Computed values

When M'-yttrium tantalate [P2/c] is calculated with DFT-PBE (remark: without LO-TO splitting), the top optical phonon is 788 cm⁻¹. Measurements on it find a highest zone-centre phonon of 818 cm⁻¹ (M' (modified monoclinic), powder, Raman-active modes only, Raman spectroscopy).
We ran DFT-PBEsol on a two-dimensional crystal of platinum disulfide (PtS₂) (remark: without LO-TO splitting) and found that its top optical phonon is 335 cm⁻¹.
When wurtzite indium arsenide [P6₃mc] (-2% uniaxial strain along [1-100]) is calculated with PET-OMAD-S (machine-learned potential) (remark: without LO-TO splitting), the top optical phonon is 212 cm⁻¹. Experimentally, InAs (P63mc) has a highest zone-centre phonon of 217.2 cm⁻¹ (nanostructure, 78 K, Raman scattering).
We ran PET-MAD-S 1.6+D3(BJ) (machine-learned potential) on GaAl₂As₃ [P3m1] (+2.4% biaxial strain in the (0001) plane) (remark: without LO-TO splitting) and found that its top optical phonon is 377 cm⁻¹.
We ran SevenNet-l3i5 (machine-learned potential) on HfZr3Ti2N6 [P-3m1] (remark: without LO-TO splitting) and found that its top optical phonon is 577 cm⁻¹.
When Al₂CS [R3m] (+1% uniaxial strain along [1-100]) is calculated with DFT-PBE (remark: without LO-TO splitting), the top optical phonon is 718 cm⁻¹.
When BaNaSi₄ [P2/m] is calculated with PET-OMAD-S (machine-learned potential) (remark: without LO-TO splitting), the top optical phonon is 455 cm⁻¹.
When In₅P₃AsSb [R3m] is calculated with PET-OMAD-S (machine-learned potential) (remark: without LO-TO splitting), the top optical phonon is 319 cm⁻¹.
When TiZrCN [P4/mmm] (+1.5% uniaxial strain along [100]) is calculated with DFT-r2SCAN (remark: without LO-TO splitting), the top optical phonon is 588 cm⁻¹.
We ran PET-OMat-S (machine-learned potential) on MnNiAlSn [F4̄3m] (remark: without LO-TO splitting) and found that its top optical phonon is 249 cm⁻¹.
When WS2 [P63/mmc] (-2.4% biaxial strain in the (0001) plane) is calculated with PBE+D3(BJ) (remark: without LO-TO splitting), the top optical phonon is 448 cm⁻¹. In experiments on WS2 (P63/mmc), the highest zone-centre phonon is 438 cm⁻¹ (at 300 K, by infrared reflectance, on a pressed pellet).
When hcp magnesium (-2.4% biaxial strain in the (11-20) plane, other dimensions held) is calculated with EAM (force field) (remark: without LO-TO splitting), the top optical phonon is 356 cm⁻¹. Experimentally, unstrained Mg (hcp, P63/mmc) has a highest zone-centre phonon of 7.23 THz (290 K, Γ3+ mode, from force-constant fit to measured phonon data).
We ran SevenNet-l3i5 (machine-learned potential) on PdCoOS [R3m] (remark: without LO-TO splitting) and found that its top optical phonon is 607 cm⁻¹.
When BaMg₂P₂ [P3̄m1] (+2.4% biaxial strain in the (10-10) plane, other dimensions held) is calculated with DFT-PBE (remark: without LO-TO splitting), the top optical phonon is 284 cm⁻¹.
When wurtzite GaN [P63mc] is calculated with PBE+D3(BJ) (remark: without LO-TO splitting), the top optical phonon is 671 cm⁻¹. When it is measured, the highest zone-centre phonon is 692 cm⁻¹ (300 K, inelastic x-ray scattering).
When gallium arsenide (GaAs) [P6₃mc] (on the lattice of GaP) is calculated with DFT-PBEsol (remark: without LO-TO splitting), the top optical phonon is 304 cm⁻¹. Measurements on GaAs (P63mc) find a highest zone-centre phonon of 267 cm⁻¹ (nanostructure, Raman scattering at room temperature).
When orthorhombic iron disulfide (+3% biaxial strain in the (001) plane, other dimensions held) is calculated with DFT-PBE (remark: without LO-TO splitting), the top optical phonon is 411 cm⁻¹. Measurements on unstrained FeS2 (Pnnm) find a highest zone-centre phonon of 455 cm⁻¹ (Raman scattering).
When CrMoO₆ [Pmm2] is calculated with SevenNet-l3i5 (machine-learned potential) (remark: doubtful: it relaxed to a cell whose proportions differ from the given one's by over 8%; without LO-TO splitting), the top optical phonon is 1075 cm⁻¹.
When ordered Sn₀.₇₅Ge₀.₂₅ [P4̄m2] (-0.8% biaxial strain in the (001) plane) is calculated with PET-OMAD-S (machine-learned potential) (remark: without LO-TO splitting), the top optical phonon is 212 cm⁻¹.
When GaAl3N4 [P3m1] (-0.8% uniaxial strain along [0001]) is calculated with PET-MAD-S 1.6+D3(BJ) (machine-learned potential) (remark: without LO-TO splitting), the top optical phonon is 829 cm⁻¹.
We ran SevenNet-0 (machine-learned potential) on HfNbCo₂Si₂ [Pmc2₁] (remark: without LO-TO splitting) and found that its top optical phonon is 379 cm⁻¹.
We ran MACE-MPA-0 (machine-learned potential) on KLiTa₂O₆ [R32] (remark: without LO-TO splitting) and found that its top optical phonon is 907 cm⁻¹.
When Ga₂InN₃ [Immm] is calculated with DFT-PBE (remark: without LO-TO splitting), the top optical phonon is 549 cm⁻¹.
When SrPbF4 [P4/mmm] (on the lattice of SrCaF4) is calculated with DFT-PBEsol (remark: without LO-TO splitting), the top optical phonon is 394 cm⁻¹.